crystal & symmetry & system & method & remark & electron affinity (EA) [eV] & measured \\
\hline
Ga1 N1 & - & (10-10) slab, slab thickness = 5.6 Å & DFT (PBE) & - & 3.90 & electron affinity = 4.06 eV ((10-10) face, scanning tunnelling spectroscopy in vacuum) \\
CsCNS & Pnma & (100) surface, 12.3 Å film & DFT (PBE) & - & 1.44 & - \\
Cr1 O3 Y1 & Pnma, #62 & (100) slab, slab thickness = 5.6 Å & DFT (r2SCAN) & not the ground state & 3.28 & - \\
Be1 Li1 P1 & P4/nmm, #129 & (100) slab, slab thickness = 9.0 Å & DFT (r2SCAN) & - & 2.95 & - \\
Cd3 Se1 Te2 & Imm2, #44 & (010) slab, slab thickness = 13.5 Å & DFT (PBEsol) & - & 4.23 & - \\
S1 Se1 Zr1 & P-3m1, #164 & two-dimensional structure, 2 monolayers & rev-vdW-DF2 & - & 5.47 & - \\
Bi1 Sb3 Se3 Te3 & Cm, #8 & two-dimensional structure, 2 monolayers & HSE06@PBE & doubtful & 4.16 & - \\
As3 In5 Sb2 & I-4m2, #119 & (100) slab, slab thickness = 4.4 Å & PBE+D4 & - & 3.79 & - \\
Ba2MnO3 & C2/c & (001) surface, 6.3 Å film & DFT (PBE) & not the ground state & 1.74 & - \\
O1 Pb2 S1 & - & two-dimensional structure & DFT (PBEsol) & - & 2.92 & - \\
Cd2 S1 Se2 Zn1 & I-4m2, #119 & (100) slab, slab thickness = 4.2 Å & r2SCAN+D3(BJ) & - & 3.56 & - \\
3R-ZrCl2 & R3m & sheet, 1 layer & HSE06@PBE & - & 2.58 & - \\